First-principles data

| formula | case | lab value | functional | E_vac − EF [eV] |
|---|---|---|---|---|
| Ag(110) | top layer half a plane of Ag, then Ag | work function = 4.1 eV ((110) face, recommended value from a review of measurements) | r2SCAN | 4.14 |